Relaxed structures from a DFT study of Sn on Te's site in Bi2Te3 (R-3m)

They can include metastable forms and reference structures, such as a clean host or a free molecule. Learned potentials proposed many of the starting structures, and made any amorphous part.

A periodic cell (Bi20SnTe29, charge -1, net moment 1 μB), relaxed in HSE06:
50
Lattice="-10.9873 3.8061 0 -2.1975 6.3435 -10.4599 -2.1975 -8.8809 -10.4599" pbc="T T T"
Te -4.396 -2.545 -20.902
Bi -13.12 0.04 -18.861
Bi -8.773 0.035 -18.904
Te -10.979 -1.299 -17.142
Te -6.615 -1.301 -17.115
Te -13.229 2.491 -17.09
Sn -4.371 -2.569 -14.67
Te -13.135 -2.527 -14.26
Te -8.779 -2.489 -14.247
Te -10.961 1.328 -14.242
Te -6.609 1.319 -14.238
Te -13.18 5.115 -14.213
Te -8.764 5.114 -14.205
Bi -13.28 0.023 -12.763
Bi -6.495 -3.733 -12.69
Bi -4.46 -0.093 -12.701
Bi -10.946 -3.795 -12.478
Bi -8.822 0.014 -12.483
Bi -11.008 3.832 -12.471
Bi -6.588 3.832 -12.476
Bi -13.19 7.62 -12.471
Te -4.373 -5.067 -10.454
Te -8.769 -5.085 -10.445
Te -10.993 -1.274 -10.431
Te -6.609 -1.276 -10.438
Te -2.205 -1.234 -10.413
Te -8.791 2.532 -10.444
Te -4.389 2.517 -10.428
Te -10.984 6.332 -10.437
Te -6.569 6.323 -10.449
Bi -8.838 -2.521 -8.478
Bi -2.192 1.18 -8.453
Bi -2.225 -6.369 -8.395
Bi -4.428 -2.566 -8.401
Bi -11.003 1.22 -8.412
Bi -6.586 1.232 -8.41
Bi -4.367 5.033 -8.361
Bi -8.779 5.062 -8.376
Te -2.23 -3.859 -6.674
Te -6.617 -3.849 -6.707
Te -8.808 -0.056 -6.689
Te -4.407 -0.054 -6.675
Te -11.002 3.744 -6.683
Te -6.609 3.757 -6.658
Te -2.187 3.879 -6.575
Te -4.364 2.573 -3.779
Te -2.17 -1.222 -3.743
Te -8.768 2.571 -3.735
Bi -6.564 1.293 -2.026
Bi -2.182 1.304 -2.021

A periodic cell (Bi20SnTe29, charge -2), relaxed in HSE06:
50
Lattice="-10.9873 3.8061 0 -2.1975 6.3435 -10.4599 -2.1975 -8.8809 -10.4599" pbc="T T T"
Te -4.391 -2.524 -20.888
Bi -13.12 0.035 -18.87
Bi -8.752 0.02 -18.874
Te -10.987 -1.298 -17.136
Te -6.607 -1.302 -17.094
Te -13.246 2.481 -17.063
Sn -4.389 -2.526 -14.663
Te -13.143 -2.503 -14.233
Te -8.768 -2.475 -14.237
Te -10.962 1.33 -14.226
Te -6.603 1.308 -14.221
Te -13.183 5.11 -14.199
Te -8.758 5.117 -14.183
Bi -6.463 -3.698 -12.687
Bi -4.451 -0.191 -12.702
Bi -13.305 0.091 -12.708
Bi -10.951 -3.777 -12.469
Bi -8.814 0.014 -12.476
Bi -11.018 3.825 -12.468
Bi -6.579 3.807 -12.477
Bi -13.197 7.595 -12.467
Te -8.765 -5.079 -10.435
Te -4.376 -5.068 -10.445
Te -10.992 -1.282 -10.419
Te -6.625 -1.295 -10.416
Te -2.199 -1.264 -10.441
Te -8.791 2.539 -10.436
Te -4.395 2.567 -10.378
Te -10.979 6.342 -10.435
Te -6.575 6.346 -10.435
Bi -8.852 -2.537 -8.458
Bi -2.224 -6.38 -8.374
Bi -4.42 -2.563 -8.405
Bi -11.024 1.232 -8.426
Bi -6.594 1.22 -8.416
Bi -2.196 1.243 -8.424
Bi -4.367 4.992 -8.402
Bi -8.773 5.065 -8.371
Te -6.613 -3.836 -6.695
Te -2.226 -3.844 -6.666
Te -8.817 -0.049 -6.694
Te -4.411 -0.05 -6.683
Te -11 3.749 -6.683
Te -6.611 3.756 -6.66
Te -2.18 3.763 -6.659
Te -4.355 2.575 -3.774
Te -2.17 -1.225 -3.731
Te -8.771 2.576 -3.726
Bi -6.558 1.309 -2.014
Bi -2.173 1.321 -2.023

A periodic cell (Bi20SnTe29, charge +4), relaxed in DD-RSH-CAM:
50
Lattice="-10.9873 3.8061 0 -2.1975 6.3435 -10.4599 -2.1975 -8.8809 -10.4599" pbc="T T T"
Bi -13.322 -0.263 -18.909
Bi -8.898 -0.069 -18.875
Te -13.216 2.497 -17.523
Te -11.085 -1.348 -17.121
Te -6.698 -1.302 -17.113
Te -8.792 2.454 -17.085
Sn -13.798 2.199 -14.745
Te -13.23 -2.473 -14.261
Te -13.172 5.034 -14.303
Te -8.807 5.058 -14.306
Te -8.822 -2.502 -14.241
Te -11.026 1.251 -14.231
Te -6.564 1.269 -14.181
Bi -11.06 -3.836 -12.639
Bi -6.618 3.847 -12.563
Bi -6.889 -3.999 -12.452
Bi -10.93 3.761 -12.481
Bi -8.673 -0.067 -12.359
Bi -13.205 7.836 -12.444
Bi -13.056 -0.184 -12.256
Bi -4.362 0.256 -12.302
Te -8.845 -5.101 -10.555
Te -4.488 -5.078 -10.46
Te -11.047 -1.342 -10.457
Te -6.558 -1.247 -10.458
Te -8.805 2.512 -10.458
Te -4.387 2.547 -10.492
Te -11.011 6.29 -10.492
Te -6.643 6.328 -10.464
Te -2.201 -1.278 -10.405
Bi -2.401 -6.249 -8.419
Bi -10.985 1.273 -8.378
Bi -8.819 5.03 -8.384
Bi -4.347 -2.571 -8.317
Bi -8.537 -2.458 -8.341
Bi -2.22 1.155 -8.331
Bi -6.584 1.271 -8.319
Bi -4.48 5.105 -8.305
Te -2.234 -3.871 -6.601
Te -4.435 -0.07 -6.596
Te -8.785 -0.043 -6.619
Te -11.032 3.728 -6.615
Te -2.298 3.746 -6.61
Te -6.657 3.773 -6.595
Te -8.814 2.554 -3.862
Te -4.46 2.556 -3.855
Te -2.2 -1.208 -3.824
Bi -6.653 1.21 -2.11
Bi -2.281 1.284 -2.096
Te -0.054 -0.026 -0.059

A periodic cell (Bi20SnTe29, charge +3, net moment 1 μB), relaxed in DD-RSH-CAM:
50
Lattice="-10.9873 3.8061 0 -2.1975 6.3435 -10.4599 -2.1975 -8.8809 -10.4599" pbc="T T T"
Bi -8.983 0.042 -19.02
Bi -13.188 -0.004 -18.907
Te -11.022 -1.299 -17.141
Te -6.641 -1.298 -17.107
Te -13.298 2.468 -17.092
Te -8.839 2.451 -17.08
Sn -4.552 -2.571 -15.405
Te -13.168 -2.49 -14.266
Te -8.785 -2.495 -14.265
Te -8.808 5.108 -14.279
Te -11.001 1.282 -14.198
Te -6.542 1.317 -14.219
Te -13.21 5.079 -14.202
Bi -11.027 -3.834 -12.604
Bi -6.609 -3.815 -12.613
Bi -8.755 0.027 -12.499
Bi -10.977 3.816 -12.49
Bi -6.637 3.853 -12.541
Bi -13.175 7.655 -12.529
Bi -13.036 -0.149 -12.369
Bi -4.408 0.214 -12.345
Te -8.757 -5.039 -10.501
Te -11.047 -1.252 -10.51
Te -4.406 2.494 -10.474
Te -2.216 6.326 -10.475
Te -4.422 -5.076 -10.424
Te -6.659 -1.296 -10.365
Te -2.201 -1.261 -10.352
Te -8.788 2.512 -10.429
Te -11.006 6.345 -10.431
Te -6.591 6.324 -10.426
Bi -2.234 -6.324 -8.421
Bi -2.2 1.046 -8.428
Bi -8.816 5.046 -8.379
Bi -4.448 5.122 -8.358
Bi -4.416 -2.592 -8.325
Bi -8.66 -2.495 -8.266
Bi -10.971 1.244 -8.328
Bi -6.615 1.227 -8.327
Te -2.232 -3.882 -6.615
Te -4.417 -0.076 -6.596
Te -11.017 3.729 -6.619
Te -6.62 3.775 -6.638
Te -2.212 3.861 -6.556
Te -8.813 -0.046 -6.549
Te -2.186 -1.213 -3.802
Te -8.768 2.561 -3.822
Te -4.398 2.594 -3.807
Bi -6.625 1.258 -2.074
Bi -2.224 1.276 -2.059

A periodic cell (Bi20SnTe29, charge +2), relaxed in DD-RSH-CAM:
50
Lattice="-10.9873 3.8061 0 -2.1975 6.3435 -10.4599 -2.1975 -8.8809 -10.4599" pbc="T T T"
Bi -8.972 0.032 -18.99
Bi -13.134 0.071 -18.911
Te -11.018 -1.295 -17.129
Te -6.639 -1.28 -17.091
Te -13.251 2.52 -17.115
Te -8.849 2.464 -17.093
Sn -4.588 -2.545 -15.268
Te -13.164 -2.484 -14.253
Te -8.798 -2.481 -14.309
Te -11.029 1.308 -14.201
Te -6.548 1.328 -14.235
Te -13.188 5.117 -14.221
Bi -6.505 -3.747 -12.745
Bi -10.99 -3.829 -12.599
Bi -8.763 0.029 -12.53
Bi -10.981 3.856 -12.491
Bi -6.634 3.867 -12.542
Bi -13.163 7.646 -12.534
Bi -13.067 -0.142 -12.369
Bi -4.431 0.19 -12.355
Te -8.744 -5.03 -10.482
Te -11.05 -1.223 -10.523
Te -4.402 2.489 -10.492
Te -2.219 6.33 -10.457
Te -4.438 -5.069 -10.44
Te -6.634 -1.263 -10.438
Te -2.203 -1.226 -10.354
Te -8.792 2.522 -10.444
Te -11.013 6.348 -10.42
Te -6.58 6.32 -10.421
Bi -2.232 -6.325 -8.437
Bi -2.186 1.089 -8.433
Bi -6.613 1.211 -8.376
Bi -8.813 5.048 -8.38
Bi -8.712 -2.551 -8.291
Bi -4.431 -2.569 -8.34
Bi -10.973 1.251 -8.331
Bi -4.412 5.13 -8.315
Te -2.244 -3.868 -6.636
Te -8.815 -0.056 -6.588
Te -4.424 -0.068 -6.615
Te -11.017 3.737 -6.62
Te -6.62 3.758 -6.648
Te -2.197 3.932 -6.495
Te -6.597 -1.204 -3.816
Te -2.179 -1.207 -3.801
Te -8.75 2.571 -3.815
Te -4.384 2.579 -3.823
Bi -6.587 1.294 -2.062
Bi -2.222 1.284 -2.049

A periodic cell (Bi20SnTe29, charge +1, net moment 1 μB), relaxed in DD-RSH-CAM:
50
Lattice="-10.9873 3.8061 0 -2.1975 6.3435 -10.4599 -2.1975 -8.8809 -10.4599" pbc="T T T"
Bi -8.848 0.037 -18.927
Bi -13.11 0.068 -18.893
Te -10.989 -1.292 -17.13
Te -13.236 2.502 -17.111
Te -8.865 2.482 -17.142
Te -6.603 -1.287 -17.037
Sn -4.442 -2.694 -15.019
Te -13.152 -2.501 -14.281
Te -8.812 -2.48 -14.295
Te -10.997 1.322 -14.246
Te -6.575 1.327 -14.227
Te -13.193 5.126 -14.229
Bi -6.525 -3.766 -12.745
Bi -13.226 -0.043 -12.671
Bi -10.965 -3.789 -12.513
Bi -8.804 0.023 -12.505
Bi -10.993 3.856 -12.495
Bi -6.635 3.874 -12.535
Bi -13.158 7.664 -12.533
Bi -4.435 0.208 -12.367
Te -8.751 -5.055 -10.467
Te -4.41 -5.059 -10.462
Te -11.077 -1.215 -10.492
Te -4.413 2.496 -10.499
Te -6.623 -1.263 -10.437
Te -2.203 -1.236 -10.371
Te -8.802 2.527 -10.445
Te -11.016 6.338 -10.429
Te -6.576 6.316 -10.435
Te -2.225 6.327 -10.45
Bi -2.22 -6.323 -8.427
Bi -4.445 -2.575 -8.362
Bi -8.815 -2.527 -8.409
Bi -2.183 1.079 -8.441
Bi -10.987 1.219 -8.361
Bi -6.622 1.208 -8.384
Bi -8.799 5.059 -8.376
Bi -4.398 5.152 -8.258
Te -2.248 -3.87 -6.634
Te -8.828 -0.069 -6.619
Te -4.429 -0.072 -6.627
Te -11.018 3.732 -6.636
Te -6.626 3.754 -6.636
Te -2.196 3.933 -6.478
Te -6.6 -1.2 -3.812
Te -2.181 -1.199 -3.798
Te -8.75 2.598 -3.775
Te -4.396 2.565 -3.82
Bi -6.583 1.289 -2.044
Bi -2.213 1.295 -2.036

A periodic cell (Bi20SnTe29), relaxed in DD-RSH-CAM:
50
Lattice="-10.9873 3.8061 0 -2.1975 6.3435 -10.4599 -2.1975 -8.8809 -10.4599" pbc="T T T"
Bi -8.801 0.047 -18.923
Bi -13.109 0.067 -18.824
Te -10.97 -1.309 -17.119
Te -6.642 -1.258 -17.065
Te -13.205 2.506 -17.08
Te -8.83 2.463 -17.133
Sn -4.379 -2.621 -14.772
Te -13.12 -2.548 -14.293
Te -8.797 -2.501 -14.269
Te -10.957 1.321 -14.272
Te -6.597 1.325 -14.256
Te -13.173 5.127 -14.252
Bi -13.283 -0.017 -12.828
Bi -6.523 -3.774 -12.703
Bi -10.952 -3.802 -12.475
Bi -8.821 0.014 -12.5
Bi -4.454 0.146 -12.512
Bi -10.983 3.851 -12.492
Bi -6.615 3.868 -12.517
Bi -13.155 7.653 -12.52
Te -4.37 -5.067 -10.454
Te -4.399 2.433 -10.546
Te -8.774 -5.08 -10.439
Te -10.996 -1.263 -10.413
Te -6.595 -1.267 -10.423
Te -2.187 -1.266 -10.382
Te -8.791 2.525 -10.449
Te -11.005 6.316 -10.441
Te -6.556 6.29 -10.448
Te -2.216 6.311 -10.436
Bi -8.839 -2.511 -8.456
Bi -2.177 1.04 -8.498
Bi -2.205 -6.338 -8.414
Bi -4.452 -2.596 -8.368
Bi -10.97 1.192 -8.369
Bi -6.599 1.207 -8.391
Bi -8.783 5.06 -8.374
Bi -4.368 5.151 -8.206
Te -11.013 3.73 -6.655
Te -2.229 -3.882 -6.632
Te -8.796 -0.071 -6.62
Te -4.408 -0.076 -6.641
Te -6.618 3.756 -6.622
Te -2.198 4.074 -6.341
Te -6.579 -1.21 -3.806
Te -2.17 -1.205 -3.792
Te -8.743 2.593 -3.759
Te -4.385 2.56 -3.786
Bi -6.568 1.278 -2.022
Bi -2.185 1.289 -2.015

A periodic cell (Bi20SnTe29, charge -1, net moment 1 μB), relaxed in DD-RSH-CAM:
50
Lattice="-10.9873 3.8061 0 -2.1975 6.3435 -10.4599 -2.1975 -8.8809 -10.4599" pbc="T T T"
Te -4.393 -2.545 -20.904
Bi -13.118 0.04 -18.856
Bi -8.77 0.033 -18.893
Te -10.974 -1.3 -17.115
Te -6.614 -1.315 -17.081
Te -13.235 2.485 -17.059
Sn -4.363 -2.565 -14.7
Te -13.134 -2.514 -14.29
Te -8.772 -2.485 -14.278
Te -10.964 1.333 -14.266
Te -6.603 1.32 -14.27
Te -13.19 5.108 -14.241
Te -8.762 5.122 -14.231
Bi -13.286 0.032 -12.764
Bi -6.489 -3.722 -12.687
Bi -4.467 -0.108 -12.695
Bi -10.943 -3.797 -12.492
Bi -8.816 0.016 -12.494
Bi -11.01 3.833 -12.479
Bi -6.585 3.83 -12.489
Bi -13.188 7.615 -12.484
Te -8.75 -5.077 -10.458
Te -4.37 -5.066 -10.457
Te -11.012 -1.265 -10.444
Te -6.62 -1.278 -10.434
Te -2.207 -1.24 -10.416
Te -8.79 2.533 -10.444
Te -4.392 2.51 -10.432
Te -10.979 6.335 -10.436
Te -6.568 6.321 -10.446
Bi -8.85 -2.522 -8.467
Bi -2.227 -6.371 -8.383
Bi -4.428 -2.563 -8.393
Bi -11.003 1.218 -8.4
Bi -6.589 1.235 -8.398
Bi -2.194 1.189 -8.441
Bi -4.369 5.03 -8.355
Bi -8.781 5.06 -8.367
Te -6.629 -3.849 -6.684
Te -8.812 -0.065 -6.657
Te -11.011 3.738 -6.65
Te -2.238 -3.864 -6.641
Te -4.406 -0.056 -6.643
Te -6.61 3.751 -6.623
Te -2.179 3.868 -6.549
Te -2.163 -1.214 -3.776
Te -8.763 2.572 -3.766
Te -4.352 2.592 -3.81
Bi -6.559 1.293 -2.04
Bi -2.18 1.303 -2.035

A periodic cell (Bi20SnTe29, charge -2), relaxed in DD-RSH-CAM:
50
Lattice="-10.9873 3.8061 0 -2.1975 6.3435 -10.4599 -2.1975 -8.8809 -10.4599" pbc="T T T"
Te -4.39 -2.522 -20.89
Bi -13.119 0.039 -18.866
Bi -8.752 0.016 -18.863
Te -10.987 -1.299 -17.112
Te -6.608 -1.324 -17.058
Te -13.254 2.473 -17.021
Sn -4.391 -2.532 -14.688
Te -13.141 -2.489 -14.263
Te -8.76 -2.468 -14.268
Te -10.956 1.336 -14.253
Te -6.594 1.308 -14.249
Te -13.191 5.108 -14.223
Te -8.758 5.123 -14.216
Bi -6.462 -3.697 -12.691
Bi -4.455 -0.209 -12.706
Bi -13.304 0.099 -12.711
Bi -10.95 -3.781 -12.481
Bi -8.807 0.013 -12.483
Bi -11.013 3.828 -12.477
Bi -6.577 3.809 -12.49
Bi -13.194 7.596 -12.48
Te -4.373 -5.066 -10.452
Te -8.747 -5.073 -10.446
Te -11.009 -1.275 -10.423
Te -6.633 -1.3 -10.409
Te -2.204 -1.261 -10.441
Te -8.789 2.54 -10.438
Te -4.397 2.554 -10.39
Te -10.979 6.346 -10.435
Te -6.578 6.347 -10.433
Bi -2.223 -6.385 -8.362
Bi -4.42 -2.564 -8.394
Bi -8.858 -2.541 -8.441
Bi -11.023 1.234 -8.414
Bi -6.596 1.227 -8.405
Bi -2.199 1.248 -8.411
Bi -4.369 4.993 -8.395
Bi -8.776 5.064 -8.366
Te -6.622 -3.841 -6.665
Te -8.821 -0.051 -6.662
Te -4.414 -0.052 -6.652
Te -11.006 3.746 -6.651
Te -2.229 -3.854 -6.634
Te -6.612 3.755 -6.626
Te -2.167 3.769 -6.627
Te -2.165 -1.216 -3.767
Te -8.768 2.578 -3.763
Te -4.35 2.586 -3.809
Bi -6.556 1.309 -2.027
Bi -2.173 1.319 -2.036

A periodic cell (Bi20SnTe29, charge +3, atomic moments summing to 0.6 μB), relaxed in r2SCAN+rVV10:
50
Lattice="-10.9873 3.8061 0 -2.1975 6.3435 -10.4599 -2.1975 -8.8809 -10.4599" pbc="T T T"
Bi -8.979 0.041 -19.032
Bi -13.189 -0.009 -18.916
Te -11.02 -1.294 -17.137
Te -6.627 -1.3 -17.084
Te -8.83 2.443 -17.071
Te -13.301 2.465 -17.082
Sn -4.538 -2.568 -15.362
Te -13.176 -2.497 -14.271
Te -8.794 -2.499 -14.261
Te -8.802 5.103 -14.277
Te -11.006 1.277 -14.201
Te -6.545 1.316 -14.223
Te -13.21 5.084 -14.205
Bi -11.038 -3.84 -12.6
Bi -6.58 -3.8 -12.631
Bi -8.748 0.029 -12.494
Bi -10.977 3.813 -12.484
Bi -6.642 3.852 -12.531
Bi -13.173 7.66 -12.521
Bi -13.069 -0.135 -12.383
Bi -4.407 0.185 -12.36
Te -8.757 -5.036 -10.505
Te -11.051 -1.25 -10.519
Te -4.41 2.485 -10.488
Te -2.216 6.327 -10.469
Te -4.426 -5.077 -10.427
Te -6.651 -1.292 -10.367
Te -2.203 -1.259 -10.351
Te -8.791 2.511 -10.428
Te -11.007 6.34 -10.432
Te -6.591 6.323 -10.427
Bi -2.235 -6.318 -8.434
Bi -2.203 1.055 -8.439
Bi -8.811 5.05 -8.389
Bi -4.455 5.126 -8.368
Bi -4.418 -2.593 -8.335
Bi -8.65 -2.492 -8.272
Bi -10.97 1.248 -8.336
Bi -6.611 1.233 -8.336
Te -2.231 -3.874 -6.614
Te -4.414 -0.071 -6.597
Te -8.814 -0.036 -6.55
Te -11.02 3.74 -6.623
Te -6.617 3.78 -6.63
Te -2.224 3.877 -6.547
Te -2.193 -1.221 -3.8
Te -8.763 2.553 -3.817
Te -4.396 2.574 -3.798
Bi -6.627 1.249 -2.061
Bi -2.222 1.269 -2.042
